Simulation summary

Task: estimate the GGA-PBE result for O6 Se2 Ti1 [P2$_{1}$/c] (-1.5% isotropic strain within the (100) plane).
Answer: lattice constant a 4.875 Å, lattice constant b 8.349 Å, lattice constant c 7.019 Å, density 3.764 g/cm³, mean distance to the nearest neighbour 1.744 Å and shortest distance from Ti to its first shell of neighbours 1.934 Å
In experiments on O6 Se2 Ti1 (P21/c), a = 4.741, b = 8.255, c = 6.755 Å (crystal structure determination, on the paper's own axes).